Computed values

## ScGaO3 (No. 185)
DD-RSH-CAM with spin-orbit coupling results
calculated energy by which the lowest direct gap exceeds the band gap with the DD-RSH-CAM functional: 0.14 eV

## KAg2SbS4 (No. 121)
r2SCAN+rVV10 results
atomic volume: 24.6 Å³ per atom
expt.: volume 25.01 Å³/atom (diffraction)

## L12 Mn3Sb (No. 221)
r2SCAN results
mass density: 7.31 g/cm^3
formation energy ΔEcp relative to the most competing phases: 57 meV/atom
atomization energy per atom: 3.13 eV atom⁻¹
total density of states (TDOS) at EF: 0.75 per eV per atom

## Cu2MgSiTeSe3 (No. 31)
HSE06 results
calculated minimum vertical gap between the valence and conduction bands: 1.80 eV
calculated energy gap including spin-orbit interaction: 1.73 eV